Computed values

According to r2SCANh, La2GaN3 in C2/c (remark: without LO-TO splitting) has a highest phonon wavenumber at q = 0 (without LO–TO splitting) of 807 cm⁻¹.

According to r2SCAN, Sr18NiTi8O36 in C2/m (remark: without LO-TO splitting) has a highest phonon wavenumber at q = 0 (without LO–TO splitting) of 816 cm⁻¹.

According to PBE0, NaScTi2O6 in P21/m (remark: without LO-TO splitting) has a highest phonon wavenumber at q = 0 (without LO–TO splitting) of 800 cm⁻¹.

According to r2SCAN, TaScCa2O6 in No. 2 (remark: without LO-TO splitting) has a highest phonon wavenumber at q = 0 (without LO–TO splitting) of 835 cm⁻¹.

Experimentally, SiO2 (rutile (stishovite), P42/mnm) has a highest zone-centre phonon of 967 cm⁻¹ (Raman scattering). According to r2SCAN, SiO2 in No. 6 (remark: without LO-TO splitting) has a highest phonon wavenumber at q = 0 (without LO–TO splitting) of 1267 cm⁻¹.

At the HSE06 level, TaTiAuBaO6 in No. 216 (remark: without LO-TO splitting) shows a highest phonon wavenumber at q = 0 (without LO–TO splitting) of 864 cm⁻¹.

According to r2SCAN, BeSiP2 in No. 33 (remark: without LO-TO splitting) has a highest phonon wavenumber at q = 0 (without LO–TO splitting) of 588 cm⁻¹.

According to PBE0, RaF2 in Fm-3m (remark: without LO-TO splitting) has a highest phonon wavenumber at q = 0 (without LO–TO splitting) of 224 cm⁻¹.

At the r2SCAN+U level, MnCuGd2O6 in No. 11 (remark: without LO-TO splitting) shows a highest phonon wavenumber at q = 0 (without LO–TO splitting) of 668 cm⁻¹.

According to r2SCANh, TaLiO3 in No. 167 (remark: without LO-TO splitting) has a highest phonon wavenumber at q = 0 (without LO–TO splitting) of 932 cm⁻¹.

According to r2SCANh, Ti3Zn2O8 in No. 12 (remark: without LO-TO splitting) has a highest phonon wavenumber at q = 0 (without LO–TO splitting) of 732 cm⁻¹.

As measured, LuPO4 (I41/amd) has a highest zone-centre phonon of 1069 cm⁻¹ (single crystal, polarized micro-Raman at room temperature). According to r2SCAN, zircon-type LuPO4 (remark: without LO-TO splitting) has a highest phonon wavenumber at q = 0 (without LO–TO splitting) of 1070 cm⁻¹.